Computed values

Crystal & Space group & System & Theory & Remark & Optical dielectric constant & experiment \\
\hline
barium titanium germanate & Cmm2, No. 35 & - & DFT-PBEsol & - & 3.55 & - \\
bismuth telluroiodide & P3m1, No. 156 & - & revPBE+D3 & - & 13.5 & electronic permittivity 19 (in the basal plane) \\
InI & Cmcm & - & r2SCAN0 & - & 7.21 & electronic permittivity 7.7 \\
rock-salt strontium oxide & - & on the r2SCAN structure & hybrid DFT (HSE06) & on the structure from r²SCAN & 3.36 & electronic permittivity 3.31 (square of refractive index, labelled sodium D line) \\
scandium fluoride & Pm3̄m, No. 221 & on the r2SCAN structure & r2SCAN with independent particles and HSE06's gap & - & 2.01 & - \\
α-tin monosulfide & - & on the r2SCAN+rVV10 structure & r2SCAN+rVV10 with independent particles and r2SCAN+rVV10's gap & - & 12.9 & electronic permittivity 19 (single crystal, along b, 300 K, oscillator fit to polarised far-infrared reflectivity) \\
scheelite-type NaIO4 & I41/a & - & DFT (LDA) & - & 3.61 & - \\
wolframite-type magnesium molybdate & P2/c, No. 13 & - & revPBE & - & 4.67 & - \\
BaEr₂ZnO₅ & Pnma, No. 62 & on the r2SCAN+rVV10 structure & DFT (r2SCAN) & - & 4.20 & - \\
praseodymium scandate & Pnma, No. 62 & - & revPBE & - & 4.90 & - \\
NiTa2O6 & P42/mnm & on the r2SCAN+D3 structure & hybrid DFT (HSE06) & on the structure from r²SCAN+D3 & 4.83 & - \\
barium manganite & P6₃mc, No. 186 & on the r2SCAN+U structure & DFT-PBEsol & on the structure from r²SCAN+U & 5.89 & - \\
paratellurite (tellurium dioxide) & - & - & PBE0 & - & 4.54 & electronic permittivity 5.38 (alpha, tetragonal paratellurite, single crystal, along c, 300 K, FT-IR reflectance) \\
brown phase BaNd₂CuO₅ & - & on the r2SCAN+U structure & hybrid DFT (HSE06) & on the structure from r²SCAN+U & 4.44 & - \\
bunsenite (nickel oxide) & - & - & DFT-PBE & - & 16.9 & electronic permittivity 5.7 (298 K) \\
Ba₂TbNbO₆ & I4/m, No. 87 & on the r2SCAN+rVV10 structure & DFT (r2SCAN) & - & 4.47 & - \\
zinc-blende CuCl & F-43m & - & revPBE+D3 & - & 5.00 & electronic permittivity 3.7 \\
spinel cadmium chromite & - & - & RPBE & - & 6.00 & electronic permittivity 4.6 (cubic spinel, single crystal, infrared reflectivity fit) \\
B1 barium selenide & - & - & hybrid DFT (HSE06) & - & 4.67 & electronic permittivity 4.97 (rock-salt) \\
antifluorite magnesium germanide & Fm3̄m, No. 225 & - & DFT-PBE & - & 16.9 & electronic permittivity 13.9 \\
B1 potassium fluoride & - & on the r2SCAN+rVV10 structure & DFT (r2SCAN) & - & 1.95 & electronic permittivity 1.86 \\
rock-salt barium sulfide & Fm3̄m, No. 225 & - & B3LYP & - & 4.14 & electronic permittivity 4.64 (rock-salt) \\
B1 barium oxide & - & on the r2SCAN structure & r2SCAN with independent particles and r2SCAN's gap & - & 3.99 & electronic permittivity 4 (square of refractive index) \\
holmium orthoferrite (HoFeO₃) & - & on the r2SCAN+D4 structure & hybrid DFT (HSE06) & on the structure from r²SCAN+D4 & 4.97 & - \\
hambergite (Be₂(BO₃)(OH)) & - & - & PBE+D3 & - & 2.66 & - \\
sodium bromate & P2₁3, No. 198 & - & revPBE+D3 & - & 2.74 & - \\
sodium chloride & - & - & HSE06+D3 & - & 2.44 & electronic permittivity 2.25 (table mostly at 300 K) \\
ZrTe₃O₈ & Ia3̄, No. 206 & - & RPBE & - & 4.32 & - \\
Nd2Ti2O7 & P21 & - & revPBE & - & 5.32 & - \\
strontium aluminum niobate & Fm3̄m, No. 225 & - & revPBE+D3 & - & 4.56 & - \\
o-terbium manganite & - & - & DFT-PBE & - & 7.95 & electronic permittivity 5.73 (orthorhombic distorted perovskite, single crystal, along c, infrared reflectivity) \\
MgO & Fm-3m & - & DFT-PBEsol & - & 3.25 & electronic permittivity 2.95 (NaCl type, infrared reflectivity oscillator fit) \\